Computed values

In the lab, ScOF (P21/c) shows a volume of 11.46 Å³/atom (diffraction). We ran r2SCAN on ScOF in #70 and found that its volume is 11.6 Å³/atom.
We ran r2SCAN on Zr4NbTe4 in #87 and found that its volume is 24.9 Å³/atom.
When the carbon defect in Al9Ga27N36 is calculated with VASP (PBE+U), the level above the valence edge is 1.055 eV, the barrier to hole capture is 0.251 eV and the DLTS peak temperature is 488 K.
When NaB2AsO6 in #33 is calculated with r2SCAN, the formation energy is -2.07 eV/atom.
We ran our DFT code (r2SCAN) on ZnTe (dopant: As, doping density: 10^19.3/cm³, growth: 500 °C at anion share 0) and found that its log10 of the holes per cm³ is 19.30 and its supersaturation is -0.104 eV.
We ran r2SCAN on NpGeS in Pmmn and found that its calculated band gap is 0.00 eV.
We ran PBEsol on −3%-strained Si(111) with a mixed 2:1 H/Br termination and found that its grafting energy is -0.258 eV per site.
We ran our DFT code (PBEsol) on BN: monolayer hexagonal BN with 2 N removed, structure 40c8a9 and found that its energy from the start is 2.87 eV.
We ran PBE on CsLiIr4Si4 in #99 and found that its magnetic moment is 0.00 μB/atom.
As measured, Pd3Pb (Pm-3m) has a volume of 16.16 Å³/atom (diffraction). We ran PBE on Pd3Pb in #221 and found that its volume is 17.4 Å³/atom.
When Ba2Th5Si12 in #191 is calculated with r2SCAN+rVV10, the volume is 23.1 Å³/atom.
We ran r2SCAN on Zr3AlC2 MAX phase and found that its formation energy is -0.85 eV/atom.
When InSe, doped with 10^17.1 cm⁻³ Cd, grown at 650 °C with anion share 1 is calculated with our DFT code (r2SCAN), the log10 of the holes per cm³ is 17.03, the log10 of the compensating charge per cm³ is 14.8, the log10 of the solubility per cm³ is 17.59 and the supersaturation is -0.0990 eV.
When PbAsO3Cl in #147 is calculated with a calculation of effective masses (r2SCAN on HSE06+D3's structure, without spin-orbit coupling), the mean hole mass is 0.81 mₑ, the density-of-states mass of the electrons is 0.54 mₑ, the electron mass in the lightest direction is 0.48 mₑ, the electron mass in the heaviest direction is 0.75 mₑ, the electrons' distance to the next band at their edge is 1.73 eV and the density-of-states mass of the holes is 1.24 mₑ.
We ran r2SCAN on CaNi2Ge2(103) in #139 (no spin) and found that its work function is 3.96 eV.
In the lab, ScP (Fm-3m) shows a formation enthalpy of -343 kJ/mol (298 K, Knudsen effusion at 1767-2209 K). We ran r2SCAN+rVV10 on NaCl-type ScP and found that its formation energy is -1.71 eV/atom.
When BaAc2MgO5 in I4/mcm is calculated with r2SCAN, the density is 7.73 g/cm³, the energy above competing phases is 31 meV/atom and the cohesive energy is 6.02 eV/atom.
We ran r2SCAN+rVV10 on the (210) surface of ThNiSn in F-43m (no spin) (remark: may be polar) and found that its surface energy is 1.71 J/m2.
We ran r2SCAN on Ni7Pb4As6 in #166 and found that its volume is 17.9 Å³/atom.
When ilmenite-type TiSnO3 in R-3 is calculated with HSE06, the calculated least direct gap is 2.38 eV.
When Sr3MgZrO6 in #167 is calculated with r2SCAN, the density is 5.16 g/cm³, the energy above competing phases is 41 meV/atom and the cohesive energy is 5.93 eV/atom.
We ran r2SCAN on PrZrGe in #139 (remark: 4f moments left out) and found that its largest atomic moment is 0.55 μB, its magnetisation is 0.24 T, its size of the spin polarisation at Fermi level is 15 % and its lead of parallel spins over the best other order is 17 meV per magnetic atom.
When rhombohedral perovskite BiAlO3 is calculated with r2SCAN with spin-orbit coupling, the spin splitting at the valence edge in r2SCAN is 24 meV, the spin splitting at the conduction edge in r2SCAN is 36 meV, the Rashba coefficient of the conduction edge in r2SCAN is 0.49 eV Å, the share of the conduction edge's spins on one axis in r2SCAN is 57 % and the overall share of the conduction edge's spins on one axis in r2SCAN is 48 %.
We ran r2SCAN on epsilon-Cu3Sb and found that its density is 8.84 g/cm³, its energy above competing phases is 102 meV/atom, its cohesive energy is 3.45 eV/atom and its states at Fermi level is 0.28 per eV per atom.